First-principles data

| crystal | symmetry | system | theory | result | experimental value |
|---|---|---|---|---|---|
| ReTe2 | P-1 | - | evGW0 | theoretical energy gap 1.0 eV | - |
| AuCd15O8Te8 | P1, no. 1 | - | r²SCAN | modulus of rigidity 13 GPa; elastic modulus 36 GPa | - |
| Al2SeS2 | I41md, no. 109 | (110) slab | r²SCAN | E_vac − E_VBM 6.0 eV | - |
| Fe2CoGe | Pmmn | - | r²SCAN | enthalpy of formation 0.0 eV atom⁻¹ | - |
| antiperovskite ZnMn3N | - | (100) slab, slab: large | RPBE | C adsorption energy (RPBE) 1.78 eV; O adsorption energy (RPBE) -0.38 eV; difference in energy of adsorption (C minus O) at the GGA-RPBE level 2.16 eV | - |
| AlIr3Sc2 | Cmmm, no. 65 | (100) slab | PBEsol | WF 4.5 eV | - |
| AuSr2Sb | Fm-3m, no. 225 | (331) slab | r2SCAN+rVV10 | surface formation energy 0.7 J/m^2 | - |
| RuGe2 | C2/m, no. 12 | (110) slab | RPBE | WF 4.5 eV | - |
| SnInAgS4 | Imma, no. 74 | (121) slab | r2SCAN+rVV10 | surface formation energy 0.6 J/m^2 | - |
| scheelite-type BaMoO4 | I41/a | - | evGW0 | theoretical energy gap 7.0 eV | optical gap 4.43 eV (at an unstated temperature, by optical absorption, on a single crystal) |
| AlIn2AsSe3 | Cm, no. 8 | - | r2SCAN+rVV10 | enthalpy of formation -0.7 eV atom⁻¹ | - |
| Mg2Be17 | R-3m | - | r2SCAN+rVV10 | modulus of rigidity 96 GPa; elastic modulus 219 GPa | - |